SCAN predicts that SrAuSi3 (I4mm, No. 107) has a longitudinal velocity of sound of 5.10 km/s, a shear wave velocity of 2.83 km/s and a Debye temperature of 352 K. Experiment gives it a Debye temperature of 410 K (polycrystal, calorimetric, low-temperature specific heat). LDA gives CaMgSi (Pnma) a longitudinal velocity of sound of 6.97 km/s, a shear wave velocity of 4.30 km/s and a Debye temperature of 507 K. BEEF-vdW gives antifluorite K2Se a unit cell dimension a of 7.819 Å. Experimentally, K2Se (Fm-3m) has a = 7.68 Å (fluorite, X-ray diffraction). G0W0@r2SCAN predicts that zincblende ZnSe (F-43m, No. 216) (single point on the r2SCAN geometry) has a calculated smallest valence-to-conduction band separation at the same k-point of 2.76 eV. Experimentally, ZnSe (F-43m) has a band gap of 2.8 eV (0 K). GGA-PBEsol predicts that CsDyCdSe3 (Cmcm, No. 63) has a formation enthalpy of -1.4 eV atom⁻¹. GGA-PBE gives Pb3BiV3O12 (Cc) a unit cell dimension a of 10.989 Å, a unit cell dimension b of 15.550 Å, a c of 9.502 Å and a beta of 125.32 degrees. r2SCANh gives half-Heusler MnIrSn a formation enthalpy of -0.4 eV atom⁻¹. rVV10 gives KV4O10 (Cmcm, No. 63) a volume per atom of 13 Å^3/atom. When it is measured, the volume is 13.26 Å³/atom (diffraction).